Computed values

Crystal	Symmetry	System	Theory	Cell volume per atom [Å3/atom]	experiment
Ca$_2$PtCuAl$_4$	Amm2, #38	-	PBEsol	19	-
Ni$_2$Ag$_2$In$_5$Bi	P3m1, #156	at 2 GPa	PET-OMat-S (machine-learned potential)	21	-
ordered NbSe$_{0.75}$S$_{1.25}$	Cm, #8	Cm order with 50% unlike pairs	r2SCAN+D3(BJ)	20	-
Cd5OTe4	I-4m2	at 1 GPa	PET-OMat-S (machine-learned potential)	30	-
PbMn2Cl6	P-31m	+1% uniaxial strain along [0001]	PET-OMat-S (machine-learned potential)	26	-
TlGaSeTe	P$\bar{6}$m2, #187	-	LDA	28	-
TaCu	P4/nmm, #129	-	MACE-MPA-0 (machine-learned potential)	15	-
MnPd$_8$	I4/mmm, #139	-	r2SCAN	15	-
SrLa$_2$Te$_2$F$_4$	I4/mmm, #139	-	SevenNet-0+D3(BJ) (machine-learned potential)	21	-
EuSrTi$_2$O$_6$	I$\bar{4}$2m, #121	-	PBEsol	12	-
Nb$_2$MoWO$_{10}$	P$\bar{4}$m2, #115	-	PET-OMAD-S (machine-learned potential)	14	-
Rb2CaH4	I4/mmm	-	BEEF-vdW	22	volume = 21.57 Å³/atom (diffraction)